Calculated properties

rigid-ion Morse (force field) predicts that MgO3Zn2 (space group No. 36) (+3% biaxial strain in the (001) plane) has a cell volume per atom of 11.5 Å³ per atom.
DFT (PBEsol) predicts that CoFe6Pt (space group No. 123) has a cell volume per atom of 11.8 Å³ per atom.
vdW-DF-C09 gives theophrastite (H2NiO2) (-0.75% biaxial strain in the (0001) plane) (remark: without LO-TO splitting) a highest phonon wavenumber at q = 0 (without LO–TO splitting) of 3457 1/cm. As measured, unstrained H2NiO2 (beta, brucite type, P-3m1) has a highest zone-centre phonon of 3636 cm⁻¹ (powder, 300 K, FTIR transmission).
MACE-MPA-0 (machine-learned potential) gives Zn6SSe4Te (space group P3m1) a ΔEf of -0.68 eV atom⁻¹.
DFT (PBE) gives InO6Sc3 (space group No. 8) a directional harmonic mean hole mass ⟨1/mh*⟩⁻¹ of 2.634 m_0.
DFT (PBE) gives CuLaNi4 (space group No. 187) (+1% uniaxial strain along [0001]) a density of states N(E) averaged over approximately EF ± 0.2 eV of 0.939 states/eV per atom, a spin polarization near the Fermi level of -30.74 % and a largest local magnetic moment (spin contribution) of 0.157 μ_B.
DFT (LDA) predicts that NbWSe3Te (space group P3m1) has a density of states N(E) averaged over approximately EF ± 0.2 eV of 0.516 states/eV per atom.
EAM (force field) gives CuZr (space group No. 221) (remark: without LO-TO splitting) a highest phonon wavenumber at q = 0 (without LO–TO splitting) of 191 1/cm.
DFT (r2SCAN) predicts that CrMoN2 (space group No. 164) (+2.25% uniaxial strain along [1-100], other dimensions held) has a density of states N(E) averaged over approximately EF ± 0.2 eV of 0.652 states/eV per atom and a mean magnitude of the group velocity on the Fermi surface of 4.460 10⁵ m/s.
PBE+D3(BJ) gives S2Sn (space group No. 122) a cell volume per atom of 26.5 Å³ per atom.
LAK predicts that Mg2SnSiN4 (space group Pc) (remark: doubtful) has a directional harmonic mean hole mass ⟨1/mh*⟩⁻¹ of 2.045 m_0.
DFT (PBE) predicts that GeO7SiY2 (space group No. 8) (+1.5% uniaxial strain along [001], other dimensions held) has a mean nearest-neighbour distance of 1.801 Å, a shortest Si–neighbor distance in the first coordination shell of 1.649 Å and a distance from Si to its farthest first-shell neighbor of 1.663 Å.
PET-OMat-S+D3(BJ) (machine-learned potential) predicts that STeW (space group No. 187) (+3% uniaxial strain along [1-100], other dimensions held) has an elastic strain energy of 10.21 meV/atom and a longitudinal stress in uniaxial tension (+) or compression (−) of 4.904 GPa.
DFT (PBEsol) gives AgAlCu (space group No. 74) a ΔEf of 0.06 eV atom⁻¹.
PET-MAD-S 1.6 (machine-learned potential) gives InN2Sc (space group No. 12) (+1% biaxial strain in the (001) plane, other dimensions held) an elastic strain energy of 3.371 meV/atom and a mean in-plane stress (negative in compression) of 4.441 GPa.
DFT (PBEsol) predicts that double perovskite CoFeO6Sr2 (space group No. 225) has a cell volume per atom of 10.8 Å³ per atom.
DFT (PBEsol) predicts that LiNbO3 (space group Pm-3m) has a cell volume per atom of 12.1 Å³ per atom. When LiNbO3 (R3c) is measured, the volume is 10.62 Å³/atom (293 K, diffraction).
rigid-ion Morse (force field) gives BaCaO6Zr2 (space group No. 44) (-1.5% uniaxial strain along [100]) a cell volume per atom of 13.9 Å³ per atom.
AM05 predicts that In4Ga3AlN8 (space group Pm) (+3% shear strain between [001] and [010]) has an average electron effective mass of 0.08 m_0.
SevenNet-0+D3(BJ) (machine-learned potential) gives KLiMn3O6 (space group No. 5) a softest optical mode frequency at q = 0 (negative if unstable) of -171.8 1/cm.
DFT (LDA) predicts that BCo2 (space group No. 140) (+3% biaxial strain in the (001) plane, other dimensions held) (remark: doubtful) has a total magnetic moment per atom of 0.51 Bohr magnetons per atom. Measurements on unstrained BCo2 (Al2Cu type, I4/mcm) find a saturation moment per atom of 0.507 μB (bulk magnetic measurements).
r2SCAN+D3(BJ) predicts that InGaSe2 (space group R3m) (at 2 GPa) (remark: without LO-TO splitting) has a highest phonon wavenumber at q = 0 (without LO–TO splitting) of 279 1/cm.
DFT (PBEsol) predicts that CdSe3Te4Zn6 (space group No. 160) (+3% biaxial strain in the (0001) plane) has an elastic strain energy of 13.58 meV/atom and a mean in-plane stress (negative in compression) of 2.760 GPa.
MACE-MPA-0 (machine-learned potential) predicts that InGaS3 (space group R-3) (remark: without LO-TO splitting) has a highest phonon wavenumber at q = 0 (without LO–TO splitting) of 320 1/cm.